When unstrained Co2SiO4 (olivine, Pnma) is measured, the ordered moment is 3.37 μB (single crystal, for Co, 2.5 K, Co2 site (x,1/4,z), total moment, single-crystal neutron diffraction). At the DFT-PBEsol level, Co2SiO4 in Fd-3m (+2.4% biaxial strain in the (110) plane) shows a density of states within about 0.4 eV of the Fermi energy of 0.567 states/eV per atom, a spin polarisation in the vicinity of the Fermi level of -99.30 %, a max. atomic spin moment m_s of 2.544 μ_B and an average in-plane stress (tensile positive) of 7.751 GPa.
At the DFT-PBEsol level, tetragonal I₂Na₄Se₂Sr in P4/mmm, #123 shows a volume per atom of 34.9 A^3/atom.
Experimentally, ZnTe (F-43m) has a volume of 28.22 Å³/atom (diffraction). According to PBEsol+SOC, rock-salt ZnTe in Fm-3m has a volume per atom of 22.7 A^3/atom.
According to DFT (r2SCAN), monoclinic LaLu₂O₆Y in Pm, #6 (-1% uniaxial strain along [100]) has an effective mass of electrons of 0.66 m₀.
According to PET-OMat-S (machine-learned potential), orthorhombic AlCu₂GaO₄ in Imm2, #44 (-1% biaxial strain in the (001) plane) has a volume per atom of 10.7 A^3/atom.
Experiment gives unstrained Cl3NiRb (P63/mmc) a volume of 24.74 Å³/atom (diffraction). At the PET-OMat-S (machine-learned potential) level, hexagonal perovskite Cl₃NiRb (-2% biaxial strain in the (0001) plane) shows a volume per atom of 24.8 A^3/atom.
When unstrained NaF (Fm-3m) is measured, the band gap is 11.5 eV (approximate value). According to GW (G₀W₀@PBE), rock-salt NaF in Fm-3m (+2% biaxial strain in the (001) plane) has a calculated bandgap energy of 10.66 eV.
According to SevenNet-l3i5 (machine-learned potential), Mg3PAs in Pmm2 (+3% biaxial strain in the (010) plane) has a volume per atom of 24.2 A^3/atom.
As measured, MoS2 (P63/mmc) has a highest zone-centre phonon of 470 cm⁻¹ (300 K, infrared reflectivity). According to optB88-vdW, rhombohedral MoS₂ (remark: without LO-TO splitting) has a highest-frequency Γ mode without LO–TO splitting of 450 cm-1.
According to DFT-PBEsol, orthorhombic Nb₂Pd₃Se₈ in Pbam, #55 (+2% biaxial strain in the (001) plane, other dimensions held) has an effective mass of electrons of 0.45 m₀.
According to SevenNet-l3i5 (machine-learned potential), trigonal Ge₃SiSn₂ in P3m1, #156 has a volume per atom of 26.9 A^3/atom.
According to GLLB-SC, Ag3LiZn2S4 in Imm2 (at 5 GPa) has an effective mass of electrons of 0.22 m₀.
At the DFT-PBE level, Pb8S2Se3Te3 in Pmm2 (+1% uniaxial strain along [001]) shows a unit-cell edge length a of 4.445 Å, a unit-cell parameter b of 8.890 Å, a c of 13.05 Å, a crystal density of 7.539 g/cm³, an average nearest-neighbor distance of 2.974 Å and a min. Te–1NN distance of 3.097 Å.
Measurements on unstrained Pt3V (Pm-3m) find a = 3.879 Å (diffraction). According to DFT-PBE, Cu3Au-type Pt₃V (-1% biaxial strain in the (111) plane) has a unit-cell edge length a of 3.900 Å, a crystal density of 17.81 g/cm³, an average nearest-neighbor distance of 2.742 Å, a min. Pt–1NN distance of 2.742 Å, a first-shell Pt bond distance (max.) of 2.774 Å and a perpendicular strain ε_⊥ along the (111) normal of 0.729 %.
At the DFT-PBEsol level, rhombohedral AsFK₄ in R3̄m, #166 (remark: doubtful: the gap is so narrow that the bands may be inverted) shows an effective mass of electrons of 0.15 m₀.
According to rev-vdW-DF2, Ga2PI in P3m1 has a volume per atom of 30.9 A^3/atom.
According to rev-vdW-DF2, Nb3ReS4Se4 in P3m1 has a density of states within about 0.4 eV of the Fermi energy of 0.667 states/eV per atom.
According to DFT-PBEsol, an isolated sheet of BiSbSe₄Sn (remark: doubtful) has an electron affinity (EA) of 4.98 eV.
At the DFT-PBEsol level, β-Li3PO4 in Pmn21 (at 3 GPa) shows an effective mass of electrons of 0.62 m₀.
At the PET-MAD-S 1.6 (machine-learned potential) level, trigonal Hg₄S₃Se in P3m1, #156 shows an elastic constant C44 of 10.80 GPa, a Poisson's ratio (Voigt–Reuss–Hill average) of 0.384, a longitudinal sound speed in the polycrystalline material of 3.028 km s⁻¹, a v_t (polycrystal) of 1.312 km s⁻¹ and a Debye characteristic temperature from elastic data of 147.1 K.
According to PET-MAD-S 1.6 (machine-learned potential), orthorhombic CdF₄Zn in Cmmm, #65 has a volume per atom of 13.3 A^3/atom.
At the DFT (r2SCAN) level, monoclinic AlLa₂LuO₆ in C2/m, #12 (-0.8% uniaxial strain along [001]) shows a unit-cell edge length a of 9.709 Å, a unit-cell parameter b of 5.631 Å, a c of 5.628 Å, a crystal density of 7.513 g/cm³, an average nearest-neighbor distance of 2.034 Å and a min. O–1NN distance of 1.904 Å.
According to SevenNet-l3i5 (machine-learned potential), trigonal Hg₈S₇Se in P3m1, #156 (remark: without LO-TO splitting) has a highest-frequency Γ mode without LO–TO splitting of 270 cm-1.
According to DFT (LDA), tetragonal FeMnSe₂ in P4̄m2, #115 (remark: doubtful) has a volume per atom of 17.1 A^3/atom.